Simulation summary

| compound | space group | system | experiment | functional | remark | result |
|---|---|---|---|---|---|---|
| intermetallic Mn5Al(010) | Cmmm | - | - | r²SCAN | on the Mn side of (010), next to Mn | barrier to splitting adsorbed N2 in r2SCAN 1.30 eV; energy of N2's fragments side by side in r2SCAN -3.45 eV; transition-state energy for splitting N2 in r2SCAN -0.172 eV |
| Er2GeS | I41/amd | - | - | HSE06 | 4f levels left out | theoretical band gap 0.00 eV |
| MgNiO4Si(001) | Imma | - | - | r2SCAN+U | may be polar | surface energy 2.40 J/m² |
| rubidium indium molybdenum selenide RbInMo6Se6 | P-6 | (11-20) facet | - | r²SCAN | - | surface energy 0.18 J/m² |
| scandium vanadium oxide ScV2O6 | P1 | - | - | r2SCAN+U | the magnetic order is undecided | largest atomic moment 0.68 μB; magnetisation 0.04 T; lead of parallel spins over the best other order -4 meV per magnetic atom |
| Ge2P2Se5(0001) | P-3m1 | - | - | r2SCAN+rVV10 | - | ionization potential 5.11 eV |
| zircon-type ScAsO4 | I41/amd | - | - | HSE06 | - | formation energy -2.36 eV per atom |
| intermetallic AgAu7 | Fm-3m | - | - | r²SCAN | - | density 17.57 g/cm³; energy above competing phases 1 meV/atom; cohesive energy 3.35 eV/atom; states at Fermi level 0.25 per eV per atom |
| liebenbergite (Ni2O4Si) | - | - | ordered moment 2.03 μB (for Ni, 2 K, neutron powder diffraction) | r2SCAN+U+rVV10 | - | largest atomic moment 1.72 μB; magnetisation 0.00 T; lead of parallel spins over the best other order -5 meV per magnetic atom |
| intermetallic Mg2Pd5Sn(041) | Pbam | - | - | the study of adsorption in HSE06+D4 (starting from r2SCAN's structures) | - | adsorption energy of CH3 by HSE06+D4 0.50 eV |
| Cu3PSe4 | I-42m | - | - | r²SCAN | - | shear modulus 30 GPa; Young's modulus 79 GPa |
| AsBBaO5 | P3121 | - | - | r2SCAN+rVV10 | - | shear modulus 45 GPa; Young's modulus 116 GPa |
| intermetallic MnFe53 | R32 | - | - | r²SCAN | the magnetic order is undecided | net magnetic moment 2.79 μB per atom |
| lead titanium oxide Pb3TiO6 | C2/m | (110) facet | - | band alignment in G0W0 (on r2SCAN's bands) | - | ionisation energy by G0W0 at the most stable face 5.47 eV; electron affinity by G0W0 3.22 eV |
| Co6Pd5 | P-1 | - | - | r²SCAN | - | volume 13.1 Å³ per atom |
| MnCoGa | P-3m1 | (10-12) surface | - | r²SCAN | - | surface energy 1.68 J/m² |
| GaO3Si | P43212 | - | - | r2SCAN+rVV10 | - | theoretical band gap 3.68 eV |
| SSc2Si | Cmcm | neutral sulfur monovacancy (V_S) | - | r²SCAN | - | change of the net moment by a vacancy 0.00 μB |
| mercury beryllium sulfide HgBe2S3 | Fdd2 | - | - | HSE06 | - | theoretical band gap 3.26 eV |
| thallium lutetium sulfide TlLuS2 | R-3m | (0001) facet | - | r²SCAN | - | ionization potential 4.36 eV |
| alpha-GeTe | - | - | optical gap 0.5 eV, density 6.19 g/cm³ (298 K) | HSEsol | - | theoretical least direct gap 0.89 eV; theoretical band gap with spin-orbit coupling 0.55 eV; density 6.27 g/cm³; energy above competing phases 18 meV/atom |
| Bi2Ge3O9 | P63/m | zinc replacing bismuth (Zn_Bi) | - | the study of a defect (r2SCAN, against HSE06's band edges, with one trapped carrier's self-interaction removed) | - | defect's formation energy in mid-gap, under the growth that favours it 1.64 eV; defect's formation energy in mid-gap on its cheapest site, under the growth that favours it 1.64 eV |
| tin oxide Sn5O6 | P21/c | (100) facet, slab: large | - | the study of adsorption in HSE06+D4 (starting from r2SCAN+rVV10's structures) | - | adsorption energy of CO by HSE06+D4 -0.28 eV |
| GdSnSbO6 | P312 | - | - | HSE06 | - | theoretical band gap 4.90 eV |
| WC-type MoP(10-11) | - | - | - | the study of adsorption in BEEF-vdW (on RPBE's structures) | - | spread of the adsorption energy of O over BEEF-vdW's ensemble 0.17 eV; spread of the adsorption energy of N over BEEF-vdW's ensemble 0.20 eV; spread of the adsorption energy of N less that of O over BEEF-vdW's ensemble 0.17 eV |
| CuAu-type In0.5Ga0.5P | - | start: r²SCAN, carriers: holes | - | G0W0 from r2SCAN | - | hole mass by G0W0, in the lightest direction 0.43 mₑ; hole mass by G0W0, in the heaviest direction 0.55 mₑ; assured density-of-states mass of the holes by G0W0 0.51 mₑ; complexity factor of the holes by G0W0 1.2; assured complexity factor of the holes by G0W0 1.2 |
| Ag2InGaO4 | P-3m1 | - | - | r²SCAN | - | formation energy -1.28 eV per atom |
| intermetallic Sc6RuBi2 | P-62m | - | - | r²SCAN | the magnetic order is undecided | largest atomic moment 0.19 μB; magnetisation 0.04 T; size of the spin polarisation at Fermi level 28 %; lead of parallel spins over the best other order -5 meV per magnetic atom |
| MoSeS | P-3m1 | Nb on Mo's site | - | the study of a defect (r2SCAN+rVV10, against HSE06's band edges) | - | defect's formation energy in mid-gap, under the growth that favours it -0.37 eV |
| Sr15Cu8SnIr8O48 | P1 | - | - | r2SCAN+U | - | bulk modulus 125 GPa |
| strontium palladium fluoride SrPdF5 | C2/c | - | - | r2SCAN+rVV10 | - | net magnetic moment 0.00 μB per atom |
| intermetallic MgPdZn2 | I4/mmm | - | - | r²SCAN | - | volume 14.8 Å³ per atom |